First-principles data

With LDA, we obtain for Ag₂SnCdCl₆ (R3) a bulk modulus of 52 GPa.
With PET-OMat-S (machine-learned potential), we obtain for ReNbB₂ (Amm2) a bulk modulus of 278 GPa.
Calculations on MgPt₂Al (I4/mmm) with HSE06 yield a bulk modulus of 172 GPa.
Calculations on ZrTa₂Mo (P4/mmm) with EAM (force field) (remark: doubtful: it relaxed to a cell whose proportions differ from the given one's by over 8%) yield a bulk modulus of 177 GPa.
With PBEsol, we obtain for SrCuZnGa2 (I-4m2) a bulk modulus of 66 GPa.
With PBEsol, we obtain for Nb6V (C2/m) a bulk modulus of 182 GPa.
Calculations on SrMgZnSi2 (I-4m2) with HSE12s yield a bulk modulus of 61 GPa.
With PBEsol, we obtain for CdMgZn₂Te₄ (I-4) a bulk modulus of 44 GPa.
With PBEsol, we obtain for Li2InAlTe4 (I-4) a bulk modulus of 28 GPa.
With rigid-ion Morse (force field), we obtain for MgTiO3 (C2/m) (remark: doubtful: it relaxed to a cell whose proportions differ from the given one's by over 8%) a bulk modulus of 99 GPa. Experiment gives MgTiO3 (R-3) a bulk modulus of 161 GPa (single crystal, high-pressure single-crystal X-ray diffraction).
Calculations on HfPt2Au (I4/mmm) with PBEsol yield a bulk modulus of 230 GPa.
With PBEsol, we obtain for Ta₂V₂C₃ (R3m) a bulk modulus of 279 GPa.